Calculated properties

According to PET-MAD-S 1.6 (machine-learned potential), K$_2$CdSiS$_4$ [#121] has a volume of 28.0 Å³ per atom.
At the WC level, Li$_{14}$P$_2$N$_6$O$_3$ [#147] shows a calculated band gap of 3.81 eV.
At the MS-PBEl level, In$_2$GaN$_3$ [#71] shows a hole mass (harmonic mean over directions) of 0.650 m_e.
According to PBEsol, HfNbCS [P-3m1] has a formation energy of -1.20 eV per atom.
At the PBEsol level, BeCu2SnSe4 [C2] (remark: doubtful: it relaxed to a cell whose proportions differ from the given one's by over 8%) shows a calculated band gap of 0.16 eV.
According to PET-OMAD-S (machine-learned potential), GeSnSTe [P2/m] has a volume of 24.8 Å³ per atom.
According to HSE06, GdCu2P2 [I4/mmm] (remark: doubtful: it includes the strain energy of another functional's geometry) has a formation energy of -0.70 eV per atom.
At the HSE06 level, Mo$_8$Cr [#139] shows a density of states within about 0.2 eV of the Fermi level of 0.437 states/eV per atom.
According to LDA, Mo$_2$FeGaN [#123] (constrained to the Cr$_2$FeGaN lattice) (remark: doubtful: a control may not isolate what it is meant to, or may not be quite as described) has a magnetic moment of 0.24 μB per atom.
According to MACE-MPA-0 (machine-learned potential), V5MoRu4 [P4/mmm] has a lowest optical phonon at the zone centre (negative if imaginary) of 65.86 cm⁻¹.
According to PBEsol, KHBr$_2$ [#166] has a lowest optical phonon at the zone centre (negative if imaginary) of 53.67 cm⁻¹, a mean electronic relative permittivity of 2.404, a long-wavelength refractive index (mean over directions) of 1.551 and a birefringence (extraordinary less ordinary index) of 0.267.
At the WC level, Ca$_4$Sn$_2$S$_3$O$_5$ [#6] (+1% equibiaxial strain in (001)) (remark: doubtful) shows a hole mass (harmonic mean over directions) of 0.773 m_e.
At the PBEsol+DMFT level, MnAl6 [Cmcm] shows a largest lasting moment of a d shell in the paramagnet of 0.223 μB, a largest instantaneous moment of a d shell of 1.887 μB and a mass enhancement of the quasiparticles of 1.209.
According to PBEsol, WNiCu [#65] has a volume of 12.5 Å³ per atom.
At the PBEsol level, Mn$_{13}$Co$_2$ [#12] (remark: doubtful) shows a lattice constant a of 10.43 Å, a lattice constant b of 3.457 Å, a lattice constant c of 8.879 Å, a density of 8.805 g/cm³, a mean distance to the nearest neighbour of 2.414 Å and a β of the conventional cell of 101.4 °.
According to PET-OMat-S (machine-learned potential), PtCuAl$_3$ [#44] has a shear modulus (Hill average) of 30.88 GPa, a Young's modulus (Hill average) of 85.46 GPa, a Poisson's ratio (Hill average) of 0.384, a longitudinal speed of sound in a polycrystal of 4.607 km/s, a transverse speed of sound in a polycrystal of 2.002 km/s and an elastic Debye temperature of 275.2 K.
At the r2SCAN+D3(BJ) level, SbSeI [#186] shows an electron effective mass of 2.70 electron masses.
At the r²SCAN level, Pt$_2$CuAl [#65] shows a volume of 13.8 Å³ per atom.
According to r²SCAN, Rb$_3$TcO$_4$ [#121] (+1% strain applied along the [100] axis) (remark: doubtful) has a hole mass (harmonic mean over directions) of 5.664 m_e.
At the rVV10 level, bcc Ar [Im-3m] shows a calculated smallest direct gap of 8.296 eV. When Ar (Fm-3m) is measured, the band gap is 14.16 eV (limit of the j=3/2 exciton series).
According to r²SCAN, In2Ga3As5 [Imm2] has a formation energy of -0.41 eV per atom.
According to WC, PbO [#38] has a calculated band gap of 1.16 eV. In the lab, PbO (α, P4/nmm) shows a band gap of 1.96 eV (direct).
According to sX-LDA, SeBr$_3$ [#8] (1 GPa) has a calculated smallest direct gap of 2.023 eV.
At the r²SCAN level, LuAgO$_2$ [#194] shows an elastic constant C33 of 299.1 GPa, an elastic constant C44 of 6.91 GPa and a Poisson's ratio (Hill average) of 0.387.
At the PBEsol level, Cr3Ni [Pm-3n] shows a Poisson's ratio (Hill average) of 0.309, a longitudinal speed of sound in a polycrystal of 7.258 km/s, a transverse speed of sound in a polycrystal of 3.817 km/s and an elastic Debye temperature of 572.5 K.
At the LDA level, InAu2Bi [P-1] shows a density of states within about 0.4 eV of the Fermi level of 0.347 states/eV per atom.
At the PBEsol level, Fe5Si [P-62m] shows a volume of 10.2 Å³ per atom.
According to PET-MAD-S 1.6 (machine-learned potential), PtPd3Ge4 [Pm] (+3.38% shear strain between [100] and [010]) has an energy relative to the unstrained cell of 3.660 meV/atom and a shear stress of 2.142 GPa.
According to PBEsol, CdHg3Zn4Se8 [P3m1] has a lowest optical phonon at the zone centre (negative if imaginary) of 15.74 cm⁻¹.
At the mTASK level, C$_8$H$_{18}$N$_2$O$_4$ [#12] (2 GPa) (remark: doubtful) shows an electron effective mass of 2.47 electron masses.
At the HSE06+D3 level, C$_2$F$_4$ [#14] (4 GPa) shows a longest distance from C to its first shell of neighbours of 1.315 Å and a change in volume of -18.38 %.
According to HISS, Al$_4$W$_5$ [#139] has a calculated band gap of 0.00 eV.